ZrCuSi2 (P4/nmm, no. 129) by PBEsol → volume 15.1 Å^3/atom
chalcopyrite AgGaTe2 by PBEsol → volume 29.8 Å^3/atom; vs experiment: volume = 29.51 Å³/atom (diffraction)
Y3Au2 (P4/mbm, no. 127) by LDA → volume 23.5 Å^3/atom; vs experiment: volume = 25.38 Å³/atom (293 K, diffraction)
BN (Fmm2, no. 42) by r2SCAN+rVV10 → volume 8.9 Å^3/atom; vs experiment: BN (F-43m): volume = 5.91 Å³/atom (diffraction)
LiSc2AuO4 (C2/m, no. 12) by SevenNet-l3i5 (machine-learned potential) → volume 13.6 Å^3/atom
GeAlAsSe (P4/mmm) by PBE → volume 20.3 Å^3/atom
MgInAlO4 (R3m, no. 160) by MACE-MPA-0 (machine-learned potential) → volume 11.5 Å^3/atom
LiNbO3-type MgTiO3 (R3c, no. 161) by MACE-MPA-0 (machine-learned potential) → volume 10.6 Å^3/atom; vs experiment: MgTiO3 (R-3): volume = 10.25 Å³/atom (diffraction)
Li4SeS3 (P3m1, no. 156) by r2SCAN+rVV10 → volume 16.9 Å^3/atom
CsNa3O2 (C2/m) by PBEsol → volume 19.3 Å^3/atom
MgCdZn2O4 (P1) by PBE+D3 → volume 13.3 Å^3/atom
K2Au8SnGe3 (Fmm2) by PBE → volume 23.2 Å^3/atom
MnFe2Ni3 (Pmmm, no. 47) by PET-OMat-S (machine-learned potential) → volume 11.4 Å^3/atom
NbTaV2Se8 (P-1, no. 2) by PBEsol → volume 20.0 Å^3/atom
K3NaIn4Te8 (P422, no. 89) by r2SCAN → volume 34.4 Å^3/atom
Hf2TiSnO8 (P2, no. 3) by MACE-MPA-0 (machine-learned potential) → volume 13.6 Å^3/atom
Al3Ga2AsSb4 (Cm, no. 8) by LAK → volume 29.3 Å^3/atom
TaNbC2 (P-6m2, no. 187) by PBE → volume 11.6 Å^3/atom
NaLiAg6I8 (F-43m) by PBEsol → volume 34.7 Å^3/atom
MnFe3 (Cmmm, no. 65) by PBEsol → volume 10.9 Å^3/atom
GaAl2P2As (Cm, no. 8) by GFN1-xTB (tight binding) → volume 21.8 Å^3/atom
GaAl3N4 (P3m1, no. 156) by PBEsol → volume 10.7 Å^3/atom
LiBiCl4 (C2/m, no. 12) by PBE+D3(BJ) → volume 25.6 Å^3/atom
InGaSSe (P63mc) by MACE-MPA-0+D3(BJ) (machine-learned potential) → volume 26.1 Å^3/atom